Computed values

Within EAM (force field), orthorhombic Fe3Co (space group Pmma) is found to have a volume of 11.6 Å³ per atom.
orthorhombic ZrHf2Ta2N5 (space group Imm2) was studied in PET-MAD-S 1.6 (machine-learned potential), where its volume equals 11.3 Å³ per atom.
rhombohedral GeSnSSe (space group R3m) was studied in PET-MAD-S 1.6 (machine-learned potential) (remark: doubtful: it relaxed to a cell whose proportions differ from the given one's by over 8%), where its volume equals 25.1 Å³ per atom.
Within DFT (LDA), mohite (Cu2SnS3) is found to have a volume of 18.9 Å³ per atom. Experiment gives it a volume of 20.11 Å³/atom (diffraction).
rhombohedral CdZnSe2 (space group R3m) was studied in PET-OMat-S (machine-learned potential), where its volume equals 26.7 Å³ per atom.
orthorhombic MgCdF4 (space group Cmmm) was studied in DFT-PBEsol, where its volume equals 13.1 Å³ per atom.
Within r2SCAN+rVV10, gamma-InSe (space group R3m) is found to have a volume of 29.5 Å³ per atom.
Pb5S4Te (space group C2/m) was studied in PET-OMat-S (machine-learned potential), where its volume equals 28.7 Å³ per atom.
tetragonal NiIn2 (space group I4/mcm) was studied in DFT-r2SCAN, where its volume equals 18.5 Å³ per atom.
Within PET-OMAD-S+D3(BJ) (machine-learned potential), monoclinic ScIn2AlN4 (space group Cm) is found to have a volume of 13.5 Å³ per atom.
trigonal CdHg2S3 (space group P3m1) was studied in PET-OMAD-S+D3(BJ) (machine-learned potential), where its volume equals 24.4 Å³ per atom.
Within DFT-r2SCAN, NaCl-type SnSe is found to have a volume of 27.0 Å³ per atom. When SnSe (Fm-3m) is measured, the volume is 27.27 Å³/atom (diffraction).